First-principles data

Au2CuSn (Pm) by LDA (remark: doubtful) => mean Fermi velocity ⟨vF⟩ 8.528 10⁵ m/s
ScNb₂Zn (P4/mmm) by HSE06 (remark: doubtful) => mean Fermi velocity ⟨vF⟩ 3.405 10⁵ m/s
titanium monosilicide (P4/mmm), at the lattice parameters of TiAl by LDA (remark: doubtful) => mean Fermi velocity ⟨vF⟩ 4.514 10⁵ m/s
PtAg₃ (Pm-3m) by vdW-DF2 => mean Fermi velocity ⟨vF⟩ 8.917 10⁵ m/s
LaY2Sn (P4/mmm) by LDA (remark: doubtful) => mean Fermi velocity ⟨vF⟩ 3.127 10⁵ m/s
IrPt₂Pd (P4/mmm), at the lattice parameters of CoPt₂Pd by PBEsol => mean Fermi velocity ⟨vF⟩ 3.174 10⁵ m/s
CsCl-type iron monosilicide, ε_biax = -2% in the (110) plane by TM => mean Fermi velocity ⟨vF⟩ 1.580 10⁵ m/s, ΔE vs. the undeformed cell 13.04 meV atom⁻¹, average of the two in-plane principal stresses (tension taken as positive) -10.77 GPa
AlP₂ (P6/mmm) by HSE06 => mean Fermi velocity ⟨vF⟩ 13.63 10⁵ m/s
VAu (P4/nmm) by TM (remark: doubtful) => mean Fermi velocity ⟨vF⟩ 2.937 10⁵ m/s
ZrPb (Cmcm) by HSE06 (remark: doubtful) => mean Fermi velocity ⟨vF⟩ 3.777 10⁵ m/s
bct indium by rSCAN => mean Fermi velocity ⟨vF⟩ 15.97 10⁵ m/s
LiIr (P-6m2) by OFR2 (remark: doubtful) => mean Fermi velocity ⟨vF⟩ 4.870 10⁵ m/s
Au₂SbTe (P-6m2) by LDA (VWN) (remark: doubtful) => mean Fermi velocity ⟨vF⟩ 8.700 10⁵ m/s
Ga (Cmcm), at 12 GPa by LDA (remark: doubtful) => mean Fermi velocity ⟨vF⟩ 15.27 10⁵ m/s
1T-silicon ditelluride, +2% axial strain along [11-20] at fixed cross-section by rVV10 => mean Fermi velocity ⟨vF⟩ 4.624 10⁵ m/s, ΔE vs. the undeformed cell 2.544 meV atom⁻¹, uniaxial stress (tension positive) 1.317 GPa
Ca₂AgIn (P4/mmm) by r²SCAN-L (remark: doubtful) => mean Fermi velocity ⟨vF⟩ 5.041 10⁵ m/s
ScZrRuCu (F-43m), at the lattice parameters of ScZrRuIr by sX-LDA (remark: doubtful) => mean Fermi velocity ⟨vF⟩ 5.271 10⁵ m/s
body-centered cubic vanadium, -0.75% [111] uniaxial strain by PBEsol => mean Fermi velocity ⟨vF⟩ 4.073 10⁵ m/s, direction-averaged ωp 8.430 eV, free-carrier plasma energy in the ab plane 8.431 eV, ωp ∥ c 8.428 eV, direction-averaged resistivity scaling figure of merit (ρ0λ) 3.381 10⁻¹⁶ Ω m², in-plane ρλ product 3.374 10⁻¹⁶ Ω m² [experiment: unstrained V (Im-3m): plasma energy = 4.9 eV (295 K, Drude fit), plasma energy = 5.2 eV]
ScZnGaSi (Pmmm), at the lattice parameters of ScZnGaAl by LDA (remark: doubtful) => mean Fermi velocity ⟨vF⟩ 6.360 10⁵ m/s
La₂CoGa (R3m) by r2SCAN => mean Fermi velocity ⟨vF⟩ 2.083 10⁵ m/s
NiAs-type TiSe (P63/mmc), +2% biaxial strain in the (11-20) plane by r²SCAN+rVV10 (remark: doubtful) => mean Fermi velocity ⟨vF⟩ 2.440 10⁵ m/s
HfTi₂Ga (P4/mmm) by LDA (remark: doubtful) => mean Fermi velocity ⟨vF⟩ 2.455 10⁵ m/s
Sc2RuPt (P4/mmm) by PBEsol (remark: doubtful) => mean Fermi velocity ⟨vF⟩ 5.032 10⁵ m/s
gold (R-3m) by vdW-DF-C09 (remark: doubtful) => mean Fermi velocity ⟨vF⟩ 12.92 10⁵ m/s